First-principles data

AgPS3 (space group C2/m) by HSE06 -> calculated E$_{gap}$ 2.34 eV
Ca2CdP2 (space group Cmc21) by GW (G0W0@r2SCAN) -> calculated E$_{gap}$ 2.31 eV [experiment: optical gap = 1.98 eV (at an unstated temperature, by optical measurements)]